How well do first-principles methods describe Na3MoO4Cl (P4/nmm)?

Lattice constant c. Calculations give 5.304 Å with DFT (r2SCAN), 5.389 Å with B3LYP, 5.329 Å with rev-vdW-DF2, 5.298 Å with r²SCANh, 5.347 Å with PBE0, 5.189 Å with DFT (LDA), 5.288 Å with r²SCAN0, 5.323 Å with optB86b-vdW, 5.401 Å with DFT-PBE, 5.316 Å with DFT-PBEsol, 5.35 Å with hybrid DFT (HSE06), 5.264 Å with SCAN, 5.404 Å with PBE+U and 5.288 Å with HSEsol. Measurements give 5.341 Å (296 K, diffraction).

Volume. Calculations give 16.53 Å³/atom with DFT-PBEsol, 16.47 Å³/atom with PBE+D3, 16.37 Å³/atom with MS2, 16.76 Å³/atom with hybrid DFT (HSE06), 17.29 Å³/atom with DFT-PBE, 16.16 Å³/atom with r²SCAN0, 15.42 Å³/atom with DFT (LDA), 15.83 Å³/atom with HSE06+D3, 16.39 Å³/atom with r²SCAN+U, 16.53 Å³/atom with rVV10, 16.38 Å³/atom with DFT (r2SCAN), 16.73 Å³/atom with PBE0, 17.3 Å³/atom with PBE+U and 17.04 Å³/atom with B3LYP. Measurements give 16.66 Å³/atom (296 K, diffraction).

Lattice constant a. Calculations give 7.646 Å with BLYP, 7.505 Å with PBE0, 7.509 Å with hybrid DFT (HSE06), 7.591 Å with DFT-PBE, 7.481 Å with rVV10, 7.591 Å with PBE+U, 7.482 Å with DFT-PBEsol, 7.404 Å with SCAN, 7.608 Å with BEEF-vdW, 7.373 Å with HSE06+D3, 7.456 Å with DFT (r2SCAN), 7.429 Å with r²SCAN+D4, 7.313 Å with DFT (LDA) and 7.573 Å with vdW-DF2. Experiment gives 7.494 Å (296 K, diffraction).